First-principles data

Experimentally, Ag2 Ge1 S3 (Cmc21) has an optical gap of 2.04 eV (extrapolated as for an indirect gap, at an unstated temperature, by diffuse reflectance, on a polycrystalline sample). With r2SCAN, we obtain for Ag2 Ge1 S3 (Cmc2_1) a theoretical band gap of 0.94 eV.
With PBE, we obtain for the (100) face of Sc1 Zr3 (I4/mmm) a γ_surf of 1.34 J m⁻².
With HSE (33% exact exchange) with PBEsol spin-orbit shift, we obtain for GaSb grown at 550 °C with anion share 0, incorporating 12% AlSb and 10^18.85 zinc atoms per cm³ an acceptor binding energy of 0.0134 eV.
Calculations on the (111) face of sulvanite-type Cu3TaTe4 with r²SCAN+D4 (remark: may be polar) yield a γ_surf of 0.71 J m⁻².
With r2SCAN, we obtain for the (001) face of Al2 Ir2 Sr1 (I4/mmm) (same facet, different termination) a γ_surf of 1.40 J m⁻².
Calculations on Cd2 F6 Hg1 (P-3m1) with r²SCAN+rVV10 yield an electron band mass of 0.43 m_e.
Calculations on Si: silicon with 1 Cu and 1 Li added, in charge state +1, structure 1361c8 with PBEsol yield an energy relative to the starting structure of -0.99 eV.
Calculations on Ca4Bi2O (I4/mmm) with HSE06 yield a theoretical band gap of 1.42 eV.
With r2SCAN, we obtain for ordered Zr0.5Ti0.5C (R-3m) a volume per atom of 11.6 Å^3/atom.
With r²SCAN+rVV10, we obtain for Se1 Te1 Zr1 (C2/m) an E_form of -1.23 eV per atom.
With r²SCAN+rVV10, we obtain for the (01-15) surface of delafossite AgInO2 (R-3m) a γ_surf of 1.19 J m⁻².
With HSE06, we obtain for MgPdCl4 (P-1) a theoretical smallest valence-to-conduction band separation at the same k-point of 2.16 eV.
Calculations on Cl6 Ge1 Rb2 (Fm-3m) with vdW-DF-cx yield a density of 3.12 g cm⁻³ and an energy relative to competing phases of -53 meV per atom.
Experiment gives CuGaO2 (R-3m) a density of 6.034 g/cm³ (X-ray). With r²SCAN+rVV10, we obtain for 2H-CuGaO2 a density of 6.36 g cm⁻³, an energy relative to competing phases of -12 meV per atom and a cohesive energy (E_coh) of 4.77 eV per atom.
Calculations on Bi1 F5 K2 (Cmcm) with r2SCAN yield an electronic part of the relative permittivity at the r²SCAN level of 2.30.
With r²SCAN, we obtain for the anion-first junction between In2PAs and underlying AlGa3Sb4 held at +0% strain (remark: positive if it keeps its carrier in the second material) a valence-band lineup of 0.423 eV and a CBO of -0.655 eV.